DFT results

Crystal & Symmetry & System & Method & Remark & Result & observed \\
\hline
RbICl2 & P63/mmc & - & HSE06 hybrid DFT & - & formation energy -1.19 eV atom⁻¹ & RbICl2 (Pnma): formation enthalpy -491.3 kJ/mol (powder, reaction calorimetry with aqueous silver nitrate) \\
Mn$_3$NbFe$_2$ & P4/mmm, no. 123 & - & r2SCAN+SOC & - & magnetization M 2.32 Bohr magnetons per atom & - \\
In$_2$B$_2$Sb$_3$As & P3m1, no. 156 & - & vdW-DF-cx & - & formation energy 0.35 eV atom⁻¹ & - \\
SnBr$_2$ & Pnma, no. 62 & -3% uniaxial strain parallel to [001] & r2SCAN+rVV10 & - & a-axis lattice constant 8.733 Å; b-axis length 4.202 Å; lattice parameter c 10.13 Å; density 4.974 g cm⁻³; average nearest-neighbor distance 2.818 Å; shortest Sn–neighbor distance in the first coordination shell 2.792 Å & SnBr2 (Pnma): a = 8.394, b = 4.237, c = 10.525 Å (X-ray powder diffraction, on the paper's own axes); unstrained SnBr2 (Pnma): density 4.92 g/cm³ \\
Ti$_5$Te$_4$ & I4/m, no. 87 & biaxial ε$_∥$ = +0.8%, (100) plane & r2SCAN meta-GGA & - & lattice parameter c 3.787 Å; density 6.329 g cm⁻³; average nearest-neighbor distance 2.802 Å; shortest Ti–neighbor distance in the first coordination shell 2.787 Å; distance from titanium to the furthest atom in its first coordination sphere 2.970 Å; lattice strain Δd/d$_0$ of the (100) planes -0.878 % & unstrained Ti5Te4 (Ti5Te4 type, I4/m): a = 10.16, c = 3.77 Å \\
Y$_2$Sc$_2$O & P4/mmm, no. 123 & - & DFT (PBEsol) & - & lowest zone-centre optic mode frequency (negative when imaginary) 128.1 cm-1 & - \\
CrFe$_5$Tl$_2$ & I4/mmm, no. 139 & - & PET-OMat-S (machine-learned potential) & - & atomic volume 14.8 Å3/atom & - \\
ZnFeO$_2$ & Pmmm, no. 47 & - & LDA+U & - & magnetization M 0.00 Bohr magnetons per atom & - \\
RuPd$_3$Pt$_2$Si$_3$ & Amm2, no. 38 & - & LAK & doubtful: it includes the strain energy of another functional's geometry & formation energy -0.57 eV atom⁻¹ & - \\
MgZn$_5$S$_4$Se$_2$ & P3m1, no. 156 & under 1 GPa pressure & r2SCAN meta-GGA & - & electron band mass 0.19 m₀ & - \\
HfPtS$_3$Te & P3m1, no. 156 & +4.5% uniaxial strain parallel to [0001] & r2SCAN+rVV10 & - & calculated VBM–CBM gap 0.58 eV & - \\
HfTiGe & P4/nmm, no. 129 & - & r2SCAN meta-GGA & - & atomic volume 17.6 Å3/atom & - \\
LiS & P6$_3$/mmc, no. 194 & biaxial ε$_∥$ = +3%, (0001) plane & MS-PBEl & - & calculated lowest direct bandgap 1.900 eV & - \\
TaMo$_8$ & I4/mmm, no. 139 & under 1.5 GPa pressure & DFT (PBEsol) & - & calculated VBM–CBM gap 0.00 eV & - \\
Cu$_5$Co$_6$Ga & Cmmm, no. 65 & - & DFT (PBEsol) & - & magnetization M 0.78 Bohr magnetons per atom & - \\
Al$_7$P$_6$Sb & Cm, no. 8 & - & r2SCAN meta-GGA & - & shortest P–neighbor distance in the first coordination shell 2.355 Å; distance from phosphorus to the furthest atom in its first coordination sphere 2.396 Å & - \\
YNi$_2$B$_2$ & Fddd, no. 70 & -2% uniaxial strain parallel to [001] & r2SCAN meta-GGA & - & distance from yttrium to the furthest atom in its first coordination sphere 3.540 Å; average lateral strain 0.823 % & - \\
Rh2O3(II)-type Fe$_2$O$_3$ & Pbcn, no. 60 & biaxial ε$_∥$ = -0.75%, (100) plane & DFT (PBEsol) & - & DOS within ~0.4 eV of E$_F$ 0.785 states/eV per atom; spin polarization P close to the Fermi level -81.03 %; largest local magnetic moment (spin contribution) 0.942 μ_B & unstrained Fe2O3 (α, corundum, R-3c): ordered moment 5 μB (for Fe) \\
GaSb$_3$S$_3$Te$_3$ & Pm, no. 6 & - & rev-vdW-DF2 & - & reflectance at 589 nm 59.28 %; index of refraction at 589 nm 4.405; k at 589 nm 3.749; index of refraction at 193 nm 1.294; k at 193 nm 1.663 & - \\
Fe$_2$Al$_3$Si & Fd$\bar{3}$m, no. 227 & - & BEEF-vdW & - & atomic volume 12.9 Å3/atom & - \\
ordered AuBSTe$_{0.5}$Se$_{0.5}$ & C2, no. 5 & - & HSE06 hybrid DFT & - & density 7.557 g cm⁻³; average nearest-neighbor distance 2.109 Å; a-axis lattice constant 10.20 Å; b-axis length 5.672 Å; lattice parameter c 6.265 Å; conventional unit-cell parameter β 123.7 ° & - \\
GeSn3TeSe3 & Amm2 & - & PET-MAD-S 1.6 (machine-learned potential) & - & formation energy -0.30 eV atom⁻¹ & - \\
Ti5GeSi2 & I4/mcm & - & SevenNet-0 (machine-learned potential) & - & atomic volume 15.8 Å3/atom & - \\
La$_2$ScInO$_6$ & C2/m, no. 12 & - & DFT (PBEsol) & - & atomic volume 13.5 Å3/atom & - \\
Ti2Ta3Hf3 & Immm & - & r2SCAN meta-GGA & - & DOS within ~0.2 eV of E$_F$ 1.744 states/eV per atom & - \\
ordered Cd$_{0.6}$Hg$_{0.4}$S & Imm2, no. 44 & - & HSE06 hybrid DFT & - & calculated VBM–CBM gap 1.29 eV & - \\
NiCo$_2$ & Fd$\bar{3}$m, no. 227 & - & MACE-MPA-0 (machine-learned potential) & - & lowest zone-centre optic mode frequency (negative when imaginary) -56.72 cm-1 & - \\
β-TiIr & Pm$\bar{3}$m, no. 221 & under 8 GPa pressure & r2SCAN meta-GGA & - & reflectance at 589 nm 41.37 %; k at 589 nm 1.896; index of refraction at 193 nm 1.008 & - \\
Na$_3$Sc$_3$Ga$_2$N$_6$ & P$\bar{6}$, no. 174 & biaxial ε$_∥$ = +1.6%, (0001) plane & r2SCAN meta-GGA & - & E$_{strain}$ 3.179 meV atom⁻¹; mean in-plane stress σ$_∥$ (positive = tensile) 2.360 GPa & - \\
BaCuNiF6 & C2 & - & PBEsol+U & - & largest local magnetic moment (spin contribution) 1.774 μ_B & - \\
Ag9InSn2 & P-6m2 & - & r2SCAN meta-GGA & - & a-axis lattice constant 3.071 Å; lattice parameter c 28.36 Å; density 9.482 g cm⁻³; average nearest-neighbor distance 2.911 Å; shortest Sn–neighbor distance in the first coordination shell 3.059 Å; distance from tin to the furthest atom in its first coordination sphere 3.071 Å & - \\
TeAsI & Pm & Pm order with 67% unlike pairs & HSE06+D3 & - & calculated VBM–CBM gap 1.10 eV & - \\